Simulation summary

Experiment gives RuTi (Pm-3m) a volume of 14.47 Å³/atom (diffraction). Calculations on B2 RuTi (space group Pm-3m) with GGA-PBE yield a volume of 14.6 Å³/atom.
When unstrained CdSe (P63mc) is measured, the volume is 28.05 Å³/atom (diffraction). With GGA-PBEsol, we obtain for rock-salt cadmium selenide (+3.6% [111] uniaxial strain) a volume of 22.8 Å³/atom.
With GGA-PBEsol, we obtain for Sn3ZrHf2N8 (space group #1) a volume of 15.2 Å³/atom.
With GGA-PBE, we obtain for WC-type tantalum arsenide (biaxially strained by -3% in the (0001) plane) a volume of 17.0 Å³/atom.
With r2SCAN meta-GGA, we obtain for Ca4KAsO3 (space group #187) a volume of 24.0 Å³/atom.
With PET-MAD-S 1.6+D3(BJ) (machine-learned potential), we obtain for Ga3InS4 (space group #156) a volume of 22.5 Å³/atom.
Experimentally, GaAs (F-43m) has a volume of 22.59 Å³/atom (diffraction). Calculations on zinc-blende GaAs (space group F-43m) with revPBE+D3(BJ) yield a volume of 22.6 Å³/atom.
Calculations on Ge2BiSbTe5 (space group #8) (biaxially strained by +1.6% in the (001) plane) with GGA-PBEsol yield a volume of 31.2 Å³/atom.